As measured, Zr (Im-3m) has a volume of 23.72 Å³/atom (diffraction). DFT (r2SCAN) predicts that fcc zirconium has a volume of 23.3 A^3/atom.
DFT (PBEsol) predicts that B3 aluminum phosphide (-2% biaxial strain parallel to (001)) has a volume of 20.0 A^3/atom.
BLYP predicts that rhombohedral KScO$_2$ (R-3m, #166) has a volume of 14.4 A^3/atom.
Experiment gives unstrained PbS (Fm-3m) a volume of 26.15 Å³/atom (diffraction). PET-OMAD-S (machine-learned potential) predicts that galena (PbS) (Fm-3m) (+1.5% biaxial strain in the (001) plane) has a volume of 26.4 A^3/atom.
DFT (PBEsol) predicts that trigonal B$_2$NP (P3m1, #156) (+0.8% strain applied along the [1-100] axis) has a volume of 8.7 A^3/atom.
In the lab, unstrained InN (P63mc) shows a volume of 15.39 Å³/atom (diffraction). PET-OMat-S (machine-learned potential) gives wurtzite InN (P63mc) (+1% uniaxial strain along [0001]) a volume of 16.2 A^3/atom.
Experimentally, unstrained Na2HgO2 (I4/mmm) has a volume of 15.58 Å³/atom (diffraction). DFT (PBEsol) predicts that tetragonal Na$_2$HgO$_2$ (I4/mmm, #139) (-1.5% biaxial strain parallel to (001)) has a volume of 15.1 A^3/atom.
Measurements on Pd (Fm-3m) find a volume of 14.71 Å³/atom (diffraction). DFT (r2SCAN) gives Pd (palladium) a volume of 14.9 A^3/atom.